Computed values

MoP$_2$ (C2/m), -3% biaxial strain in the (001) plane / AM05 (remark: doubtful: the average over energy may be far from the value at the Fermi level itself, and can even change the other way) / density of states within about 0.2 eV of the Fermi level 0.213 states/eV per atom
LaPdZn$_2$Si (Imm2) / HSE06 / density of states within about 0.2 eV of the Fermi level 0.373 states/eV per atom
Ta$_3$InC (Cmcm) / HSE03 / density of states within about 0.2 eV of the Fermi level 0.304 states/eV per atom
Mg$_2$CoPtCu$_4$ (I4/mmm) / WC (remark: not the ground state) / density of states within about 0.2 eV of the Fermi level 0.495 states/eV per atom / spin polarisation near the Fermi level -55.39 % / largest spin moment on one atom 1.069 μB
LaCu (R-3m), on the lattice of SrCu / rSCAN / density of states within about 0.2 eV of the Fermi level 0.981 states/eV per atom
Ir$_4$Tl$_4$AlB (C2/m) / BEEF-vdW / density of states within about 0.2 eV of the Fermi level 0.396 states/eV per atom
V$_2$CGe (R3m) / r2SCAN / density of states within about 0.2 eV of the Fermi level 0.646 states/eV per atom / mean Fermi velocity 2.945 10⁵ m/s / Drude plasma energy (mean over directions) 3.951 eV / Drude plasma energy (in the basal plane) 4.276 eV / Drude plasma energy (along c) 3.204 eV / resistivity times mean free path, ρλ (mean over directions) 12.69 10⁻¹⁶ Ω m²
Mg$_2$Co$_3$Ga (R$\bar{3}$m), +2% biaxial strain in the (0001) plane, other dimensions held / r2SCAN / density of states within about 0.2 eV of the Fermi level 0.370 states/eV per atom / spin polarisation near the Fermi level -23.54 % / largest spin moment on one atom 1.637 μB / energy relative to the unstrained cell 10.07 meV/atom / mean in-plane stress, positive in tension 5.377 GPa
MnFe7 (Fm-3m) / HSE03 / density of states within about 0.2 eV of the Fermi level 0.537 states/eV per atom / spin polarisation near the Fermi level -51.51 % / largest spin moment on one atom 3.960 μB
Ca$_2$Pd$_3$ (Immm) / HSE06 / density of states within about 0.2 eV of the Fermi level 0.281 states/eV per atom
CaLaAg$_4$ (Imm2) / HSE06 / density of states within about 0.2 eV of the Fermi level 0.524 states/eV per atom
TaMo7 (P4/mmm) / HSE06 (remark: doubtful) / density of states within about 0.2 eV of the Fermi level 0.449 states/eV per atom
TiTa$_2$W (P4/mmm) / AM05 / density of states within about 0.2 eV of the Fermi level 1.428 states/eV per atom / mean Fermi velocity 3.970 10⁵ m/s
Mo (Im-3m) / r2SCAN / density of states within about 0.2 eV of the Fermi level 0.568 states/eV per atom / mean Fermi velocity 8.395 10⁵ m/s / Drude plasma energy (mean over directions) 8.683 eV / resistivity times mean free path, ρλ (mean over directions) 6.236 10⁻¹⁶ Ω m²; vs experiment: plasma energy = 7.2 eV (295 K, Drude fit); Mo (Im-3m): product of resistivity and mean free path = 7.7 10⁻¹⁶ Ω m² (film, 295 K, by Fuchs' model, Fuchs-Sondheimer fit of resistivity against thickness)
Sc2LaNi (P4mm) / r2SCAN+rVV10 / density of states within about 0.2 eV of the Fermi level 1.373 states/eV per atom / mean Fermi velocity 2.273 10⁵ m/s
TiIrRhAl6 (P4mm) / HISS / density of states within about 0.2 eV of the Fermi level 0.379 states/eV per atom
TaVAsP (Imm2) / PBEsol / density of states within about 0.2 eV of the Fermi level 0.208 states/eV per atom / mean Fermi velocity 2.743 10⁵ m/s / shear modulus (Hill average) 108.9 GPa / Young's modulus (Hill average) 274.5 GPa / Poisson's ratio (Hill average) 0.260 / longitudinal speed of sound in a polycrystal 5.989 km/s
Ti$_2$Co (I4/mcm) / PBEsol / density of states within about 0.2 eV of the Fermi level 1.360 states/eV per atom
YZnSn$_2$ (P4/nmm), +1% biaxial strain in the (001) plane / HSE06 / density of states within about 0.2 eV of the Fermi level 0.353 states/eV per atom / energy relative to the unstrained cell 1.307 meV/atom / mean in-plane stress, positive in tension 1.222 GPa
NbNi$_2$ (Immm) / HSE06 / density of states within about 0.2 eV of the Fermi level 0.490 states/eV per atom / mean Fermi velocity 5.563 10⁵ m/s
Ti3RuZn4 (P4/mmm) / HSE06 / density of states within about 0.2 eV of the Fermi level 0.617 states/eV per atom
ZrOsGa (P$\bar{6}$2m) / r2SCAN / density of states within about 0.2 eV of the Fermi level 0.236 states/eV per atom
LiO8 (F222) / HSEsol / density of states within about 0.2 eV of the Fermi level 0.153 states/eV per atom
Co$_3$Si (Pm$\bar{3}$m), +1.5% biaxial strain in the (111) plane, other dimensions held / LDA (VWN) / density of states within about 0.2 eV of the Fermi level 1.759 states/eV per atom / mean Fermi velocity 1.432 10⁵ m/s / spin polarisation near the Fermi level -47.33 % / largest spin moment on one atom 0.869 μB